{"compound": "K2Pd(CN)4", "space_group": "P-1", "method": "HSE", "calculated energy band gap [eV]": 5.47}
{"compound": "LaNaNb4O12", "space_group": "Pm", "method": "HSE", "calculated energy band gap [eV]": 3.59}
{"compound": "magnesium dioxide", "space_group": "Pnnm", "method": "r2SCAN+rVV10", "calculated energy band gap [eV]": 4.05, "observed": "MgO2 (Pa-3): optical gap 4.41 eV (nanostructure, UV-Vis absorption)"}
{"compound": "Rh2Si2Th", "space_group": "I4/mmm", "method": "rev-vdW-DF2", "calculated energy band gap [eV]": 0.00}
{"compound": "La2S4Sn", "space_group": "Cc", "method": "HSE06 with spin-orbit coupling", "calculated energy band gap [eV]": 2.07}
{"compound": "Sb3SnZr2", "space_group": "P-4m2", "method": "GGA-PBEsol", "calculated energy band gap [eV]": 0.00}
{"compound": "KNbO4Sr", "space_group": "P4/nmm", "method": "HSE", "calculated energy band gap [eV]": 2.84}
{"compound": "rubidium hexafluoroplumbate(IV)", "space_group": "P6_3mc", "method": "HSE", "calculated energy band gap [eV]": 5.62}
{"compound": "CaFe2O4-type BaHo2O4", "method": "HSE", "remark": "4f levels left out", "calculated energy band gap [eV]": 4.77}
{"compound": "half-Heusler ScPdSb", "space_group": "F-43m", "method": "r²SCAN", "calculated energy band gap [eV]": 0.31, "observed": "band gap 0.23 eV"}
{"compound": "Cu2InSc2", "space_group": "P4/mbm", "method": "r²SCAN", "calculated energy band gap [eV]": 0.00}
{"compound": "BaCu2Zn", "space_group": "R-3m", "method": "GGA-PBEsol", "calculated energy band gap [eV]": 0.00}
{"compound": "O6PoSe2", "space_group": "P-3", "method": "r2SCAN+rVV10", "calculated energy band gap [eV]": 2.04}
{"compound": "Cs2P2Si", "space_group": "Ibam", "method": "DD-r2SCANH with spin-orbit coupling", "calculated energy band gap [eV]": 2.57}
{"compound": "zirconium silicon telluride", "space_group": "P4/nmm", "method": "HSE", "calculated energy band gap [eV]": 0.00}
{"compound": "Rb2Cr2O7", "space_group": "C2/c", "method": "r2SCAN+rVV10", "calculated energy band gap [eV]": 3.08}